Computed values

Q: What does r2SCAN give for Co3CuAl3 (R3m) (remark: doubtful)?
A: The cell volume per atom is 12.5 A^3/atom.

Task: estimate the PBEsol result for Hf4TeS (P-6m2) (P-6m2 order with 50% unlike pairs).
Answer: cell volume per atom 20.9 A^3/atom

Q: What does PBEsol give for Sr2FeIr4Ge3 (P-4m2) (-0.75% strain applied along the [110] axis)?
A: The cell volume per atom is 18.1 A^3/atom.

Q: What does PBEsol give for MnCo2Zn3 (Cmmm) (+0.5% isotropic strain within the (001) plane)?
A: The cell volume per atom is 12.0 A^3/atom.

Task: estimate the LDA result for VZnGa2 (I-4m2) (+2.4% strain applied along the [001] axis).
Answer: cell volume per atom 13.9 A^3/atom

Q: What does PBEsol give for CaV2O4 (Cmcm) (remark: not the ground state; doubtful)?
A: The cell volume per atom is 9.9 A^3/atom.
As measured, CaV2O4 (Pnma) has a volume of 10.54 Å³/atom (diffraction).

Q: What does MACE-MPA-0 (machine-learned potential) give for Pb3Nb2HfO9 (P-3m1)?
A: The cell volume per atom is 14.1 A^3/atom.

Q: What does r2SCAN give for PtBiSe (Pmn21)?
A: The cell volume per atom is 23.9 A^3/atom.